Calculated properties

Within DFT-HSE06, AgAl5Se5S3 in P-43m is found to have an average volume per atom of 20.6 Å3/atom. ZnB12N2 in R-3m was studied in DFT-r2SCAN, where its average volume per atom equals 7.5 Å3/atom. Within DFT-r2SCAN, vanadium pentoxide (V$_2$O$_5$) in P4$_2$/mbc, No. 135 is found to have an average volume per atom of 14.7 Å3/atom. Experiment gives V2O5 (Pmmn) a volume of 12.80 Å³/atom (292 K, diffraction). Within DFT-r2SCAN, the zirconium niobium carbide ZrNb$_2$C$_2$ in R$\bar{3}$m, No. 166 is found to have an average volume per atom of 13.7 Å3/atom. the strontium cadmium arsenide Sr$_2$CdAs$_2$ in Cmc2$_1$, No. 36 was studied in r2SCAN+rVV10, where its average volume per atom equals 28.5 Å3/atom. In experiments on it, the volume is 28.52 Å³/atom (150 K, diffraction). the calcium aluminum tin nitride CaAlSnN$_3$ in Pmn2$_1$, No. 31 was studied in DFT-HSE06, where its average volume per atom equals 14.1 Å3/atom. Y$_5$Al$_{12}$GeN$_{18}$ in Pm, No. 6 (nonmagnetic calculation) was studied in r2SCANh, where its average volume per atom equals 12.2 Å3/atom. intermetallic NiPd$_2$Au$_2$ in I4/mmm, No. 139 was studied in r2SCAN+rVV10, where its average volume per atom equals 14.9 Å3/atom.